{"formula": "VWO4", "sg": "I4_1md", "case": "substitutional nitrogen impurity at the oxygen site (N_O) (next to 2 V and 1 W), dopant: N, 12.5%", "xc": "r2SCAN", "lattice constant a [Å]": 6.627, "lattice constant c [Å]": 5.707, "mean distance from the doped site to its 3 nearest neighbours [Å]": 1.868, "change in volume per atom [%]": 0.460}
{"formula": "HfInCuSe4", "sg": "Imma", "case": "substitutional zinc impurity at the copper site (Zn_Cu), on 1 of 4 sublattice sites", "xc": "r2SCAN", "lattice constant a [Å]": 7.635, "lattice constant b [Å]": 7.812, "lattice constant c [Å]": 11.23, "mean distance from the doped site to its 4 nearest neighbours [Å]": 2.474, "change in volume per atom [%]": 0.626}
{"formula": "Fe3Ru3V2", "sg": "R3m", "case": "substitutional osmium impurity at the iron site (Os_Fe) (next to 1 Fe, 7 Ru and 6 V), on 1 of 12 sublattice sites", "xc": "PBEsol", "lattice constant a [Å]": 4.139, "lattice constant c [Å]": 20.36, "mean distance from the doped site to its 14 nearest neighbours [Å]": 2.763, "change in volume per atom [%]": 0.500}
{"formula": "thortveitite-type scandium digermanate", "sg": "C2/m", "case": "substitutional hafnium impurity at the scandium site (Hf_Sc), on 1 of 6 sublattice sites", "xc": "r2SCAN", "lattice constant a [Å]": 6.588, "lattice constant b [Å]": 8.689, "lattice constant c [Å]": 4.960, "mean distance from the doped site to its 6 nearest neighbours [Å]": 2.093, "change in volume per atom [%]": 1.123}
{"formula": "cerium disilicide", "sg": "I4_1/amd", "xc": "r2SCAN", "lattice constant a [Å]": 4.108, "lattice constant c [Å]": 14.05, "density [g/cm³]": 5.496, "mean distance to the nearest neighbour [Å]": 2.606, "shortest distance between two atoms [Å]": 2.353, "observed": "a = 4.175 Å (ThSi2 type, X-ray diffraction), density = 5.41 g/cm³"}
{"formula": "CaOBr", "case": "sheet", "xc": "HSE06", "lattice constant a [Å]": 4.443, "lattice constant b [Å]": 6.369, "height between the outermost atoms [Å]": 6.082}
{"formula": "In8P7As", "sg": "Pmmm", "case": "Ru substituting for In (site 1 of 4), 1 in 16", "xc": "r2SCAN", "lattice constant a [Å]": 3.870, "lattice constant b [Å]": 7.830, "lattice constant c [Å]": 11.03, "mean distance from the doped site to its 6 nearest neighbours [Å]": 2.438, "change in volume per atom [%]": -0.547}
{"formula": "double perovskite YBa2SbO6", "sg": "Fm-3m", "case": "substitutional erbium impurity at the yttrium site (Er_Y), on 1 of 4 sublattice sites", "xc": "PBEsol", "lattice constant a [Å]": 8.394, "mean distance from the doped site to its 6 nearest neighbours [Å]": 2.199, "change in volume per atom [%]": -0.139}
{"formula": "B-type Sc2O3", "sg": "C2/m", "case": "Na substituting for Sc (site 3 of 3), 1 in 12", "xc": "r2SCAN", "lattice constant a [Å]": 13.40, "lattice constant b [Å]": 3.228, "lattice constant c [Å]": 8.003, "mean distance from the doped site to its 6 nearest neighbours [Å]": 2.295, "change in volume per atom [%]": 1.329}
{"formula": "RbBr2Cl", "sg": "Cm", "xc": "PBEsol", "remark": "doubtful", "lattice constant a [Å]": 10.20, "lattice constant c [Å]": 6.215}
{"formula": "KMgAuSe2", "sg": "P2/c", "xc": "r2SCAN", "lattice constant a [Å]": 7.334, "lattice constant b [Å]": 5.656, "lattice constant c [Å]": 6.937}
{"formula": "RuMg3", "sg": "I4/mmm", "xc": "r2SCAN", "lattice constant a [Å]": 4.108, "lattice constant c [Å]": 16.30}
{"formula": "VTiO3", "sg": "P1", "case": "substitutional platinum impurity at the titanium site (Pt_Ti) (site 3 of 4), on 1 of 8 sublattice sites", "xc": "r2SCAN", "remark": "not the ground state", "lattice constant a [Å]": 5.046, "lattice constant b [Å]": 5.512, "lattice constant c [Å]": 7.522, "mean distance from the doped site to its 6 nearest neighbours [Å]": 2.328, "change in volume per atom [%]": 1.246}
{"formula": "GaHf5Sb3", "sg": "P6_3/mcm", "case": "substitutional bismuth impurity at the antimony site (Bi_Sb), on 1 of 12 sublattice sites", "xc": "r2SCAN", "lattice constant a [Å]": 8.600, "lattice constant c [Å]": 5.769, "mean distance from the doped site to its 13 nearest neighbours [Å]": 3.200, "change in volume per atom [%]": 0.503}
{"formula": "Zn4Cu3La2Mg", "sg": "P-4m2", "xc": "r2SCAN", "lattice constant a [Å]": 4.182, "lattice constant c [Å]": 10.97}
{"formula": "Cd3Zn2SeS4", "sg": "Cm", "xc": "PBEsol", "lattice constant a [Å]": 6.939, "lattice constant b [Å]": 4.012, "lattice constant c [Å]": 16.76, "density [g/cm³]": 4.850, "mean distance to the nearest neighbour [Å]": 2.414, "mean distance from S to its 4 nearest neighbours [Å]": 2.443}
{"formula": "corundum-type divanadium trioxide", "sg": "R-3c", "case": "substitutional hafnium impurity at the vanadium site (Hf_V), on 1 of 16 sublattice sites", "xc": "r2SCAN", "lattice constant a [Å]": 5.018, "lattice constant c [Å]": 14.04, "mean distance from the doped site to its 6 nearest neighbours [Å]": 2.078, "change in volume per atom [%]": 2.041}
{"formula": "In4Ag6Sr", "sg": "P3", "case": "substitutional thallium impurity at the indium site (Tl_In) (11-fold site), on 1 of 12 sublattice sites", "xc": "r2SCAN", "lattice constant a [Å]": 7.799, "lattice constant c [Å]": 4.666, "mean distance from the doped site to its 11 nearest neighbours [Å]": 3.153, "change in volume per atom [%]": 0.451}
{"formula": "Nb10Ge7", "sg": "P-31m", "xc": "r2SCAN", "lattice constant a [Å]": 7.807, "lattice constant c [Å]": 5.390, "density [g/cm³]": 8.390, "mean distance to the nearest neighbour [Å]": 2.624, "shortest distance between two atoms [Å]": 2.520}
{"formula": "Pd3CaS4", "sg": "Pm-3n", "xc": "r2SCAN", "lattice constant a [Å]": 6.662}
{"formula": "AlMoW2", "sg": "P4_2/mmc", "case": "substitutional indium impurity at the aluminum site (In_Al), on 1 of 8 sublattice sites", "xc": "r2SCAN", "lattice constant a [Å]": 5.004, "lattice constant c [Å]": 4.938, "mean distance from the doped site to its 12 nearest neighbours [Å]": 2.833, "change in volume per atom [%]": 1.098}
{"formula": "Mg9Si5", "sg": "P6_3/m", "case": "substitutional arsenic impurity at the silicon site (As_Si) (site 1 of 3), on 1 of 10 sublattice sites", "xc": "r2SCAN", "lattice constant a [Å]": 7.146, "lattice constant c [Å]": 12.29, "mean distance from the doped site to its 9 nearest neighbours [Å]": 2.846, "change in volume per atom [%]": 0.167}
{"formula": "Ga4CdSb4S", "sg": "Cm", "xc": "r2SCAN", "lattice constant a [Å]": 7.452, "lattice constant b [Å]": 4.321, "lattice constant c [Å]": 17.69, "density [g/cm³]": 5.359, "mean distance to the nearest neighbour [Å]": 2.577, "mean distance from S to its nearest neighbour [Å]": 2.318}
{"formula": "LuPtSn", "sg": "P-62m", "xc": "r2SCAN", "lattice constant a [Å]": 7.402, "lattice constant c [Å]": 3.944, "density [g/cm³]": 13.01, "mean distance to the nearest neighbour [Å]": 2.839, "shortest distance between two atoms [Å]": 2.763, "observed": "a = 7.382, c = 3.902 Å (Fe2P type)"}
{"formula": "In2TeSe", "sg": "P-6m2", "case": "As substituting for Te, 25% As", "xc": "rev-vdW-DF2", "lattice constant a [Å]": 4.190, "lattice constant c [Å]": 16.82, "mean distance from the doped site to its 3 nearest neighbours [Å]": 2.644, "change in volume per atom [%]": -2.635}
{"formula": "Ag3Zr3S8", "sg": "R-3m", "case": "substitutional tin impurity at the zirconium site (Sn_Zr), on 1 of 6 sublattice sites", "xc": "r2SCAN", "lattice constant a [Å]": 7.576, "lattice constant c [Å]": 18.87, "mean distance from the doped site to its 6 nearest neighbours [Å]": 2.592, "change in volume per atom [%]": 0.453}
{"formula": "Ni5FeP", "sg": "P4/mmm", "case": "substitutional manganese impurity at the iron site (Mn_Fe), on 1 of 4 sublattice sites", "xc": "r2SCAN", "lattice constant a [Å]": 3.565, "lattice constant c [Å]": 6.193, "mean distance from the doped site to its 12 nearest neighbours [Å]": 2.538, "change in volume per atom [%]": 0.373}
{"formula": "Au2Ni4Si7", "case": "thin (001)-oriented layer, ≈8-Å-thick layer", "xc": "PBEsol", "lattice constant a [Å]": 3.747, "lattice constant b [Å]": 12.72, "mean distance to the nearest neighbour [Å]": 2.302, "height between the outermost atoms [Å]": 6.061}
{"formula": "NaFeAlH6", "sg": "P312", "xc": "r2SCAN", "lattice constant a [Å]": 4.269, "lattice constant c [Å]": 5.068}
{"formula": "barium iridium trioxide", "sg": "C2/c", "xc": "r2SCAN", "lattice constant a [Å]": 5.741, "lattice constant b [Å]": 9.923, "lattice constant c [Å]": 14.39, "β of the conventional cell [°]": 91.67, "observed": "a = 5.746, b = 9.929, c = 14.343 Å (6-layer polytype, polycrystal, powder X-ray diffraction, on the paper's own axes)"}
{"formula": "BiRhF6", "sg": "R-3", "xc": "r2SCAN", "lattice constant a [Å]": 5.238, "lattice constant c [Å]": 14.91}
{"formula": "Y5Si3", "sg": "P6_3/mcm", "case": "substitutional lutetium impurity at the yttrium site (Lu_Y) (15-fold site), on 1 of 20 sublattice sites", "xc": "r2SCAN", "lattice constant a [Å]": 8.443, "lattice constant c [Å]": 6.392, "mean distance from the doped site to its 15 nearest neighbours [Å]": 3.492, "change in volume per atom [%]": -0.456}